Simulation summary

rVV10 gives ZnSiN2 (space group P3m1) (+3% biaxial strain in the (11-20) plane) a calculated band-gap energy of 0.3 eV.

HSE06@PBE predicts that Y2PF3 (space group Cmmm) (at 6 GPa) has a calculated band-gap energy of 1.8 eV.

In experiments on Fe0.25Co0.25Ni0.25Pt0.25 (alloy, Fm-3m), the saturation moment per atom is 1.456 μB (50 K, isothermal magnetization curve). rVV10 predicts that NiPtCoFe (space group Pmmm, No. 47) has a net magnetic moment μ of 1.4 μB/atom.

DFT-LDA gives CuAuO (space group Cmme, No. 67) (at a pressure of 3 GPa) a mass density of 10.94 g cm⁻³, an average nearest-neighbor distance of 1.871 angstrom and a shortest O nearest-neighbour distance of 1.801 angstrom.

Experiment gives unstrained BN (hexagonal, AA' stacking, P63/mmc) a highest zone-centre phonon of 1366 cm⁻¹ (Raman spectroscopy). rev-vdW-DF2 predicts that hexagonal boron nitride (+0.75% [0001] uniaxial strain) (remark: without LO-TO splitting) has a highest-frequency Γ mode without LO–TO splitting of 1345 cm⁻¹.

DFT (PBE) predicts that BiPb2YO6 (space group Fm-3m, No. 225) has an enthalpy of formation of -1.6 eV/atom.

When unstrained Co5La (CaCu5 type, P6/mmm) is measured, the saturation moment per atom is 1.18 μB. DFT (PBE) gives CaCu5-type Co5La ((0001) in-plane biaxial strain of +1.5%) a net magnetic moment μ of 1.2 μB/atom.

PET-MAD-S 1.6 (machine-learned potential) gives alpha-diplatinum silicide ((110) in-plane biaxial strain of +0.8%) (remark: doubtful) a strain-induced change in total energy of 1.497 meV/atom and a direction-averaged in-plane stress σip (positive for tension) of 1.798 GPa.

revPBE gives CoCr3As4 (space group P2/m, No. 10) a calculated band-gap energy of 0.0 eV.

DFT (PBE) gives Al2CuCo (space group P4/mmm, No. 123) (at a pressure of 2 GPa) (remark: without LO-TO splitting) a highest-frequency Γ mode without LO–TO splitting of 367 cm⁻¹.

PBE+D3(BJ) gives In2NI (space group R3m, No. 160) an atomic volume of 26 Å3/atom.

MACE-MPA-0+D3(BJ) (machine-learned potential) gives Al2InSc2N5 (space group R3m, No. 160) an enthalpy of formation of -1.3 eV/atom.

PBE+D3(BJ) gives Ga8Se7S (space group P3m1) an average electron effective mass of 0.13 m0.

hybrid DFT (HSE06) predicts that ZrGe2SiSe8 (space group C2/m, No. 12) has a calculated band-gap energy of 0.0 eV.

DFT (PBEsol) predicts that Ni2La3 (space group R-3, No. 148) has an atomic volume of 24 Å3/atom.

PET-OMAD-S (machine-learned potential) gives ZrHf3O8 (space group I-42m, No. 121) ((100) in-plane biaxial strain of -2.4%) a strain-induced change in total energy of 17.41 meV/atom and a direction-averaged in-plane stress σip (positive for tension) of -11.45 GPa.

DFT (PBE) predicts that Zn3MgB (space group P6/mmm, No. 191) (at a pressure of 6 GPa) has an atomic volume of 14 Å3/atom.

Tersoff (force field) gives GeSi7 (space group Amm2, No. 38) a minimum optical phonon frequency ω_min at the Γ point (imaginary modes negative) of 136.8 cm⁻¹.

PBE+U predicts that HfGd2O5 (space group Cmcm, No. 63) has a calculated band gap on the k-point mesh, which may exceed the true gap (0 if below 0.1 eV) of 3.97 eV.

HSE06@PBE gives Pb2CdMgO4 (space group P4mm, No. 99) (at a pressure of 6 GPa) a calculated band-gap energy of 1.7 eV.

DFT-LDA predicts that Pb2ZrTiO6 (space group Pmm2) has a cell length a of 3.982 angstrom, a unit cell dimension b of 7.885 angstrom, a c-axis length of 4.205 angstrom, a mass density of 8.170 g cm⁻³ and an average nearest-neighbor distance of 2.026 angstrom.

DFT (r2SCAN) predicts that MnZnPO5 (space group C2/c, No. 15) has a maximum atom-resolved spin moment of 3.780 μ_B.

PET-MAD-S 1.6 (machine-learned potential) predicts that HfZrN2 (space group Pmmn) has a total-energy difference E − E(ordered C2/m) of -2.228 meV/atom.

When OsP2 (Pnnm) is measured, the volume is 14.45 Å³/atom (120 K, diffraction). PET-MAD-S 1.6 (machine-learned potential) predicts that marcasite-type osmium diphosphide has an atomic volume of 15 Å3/atom.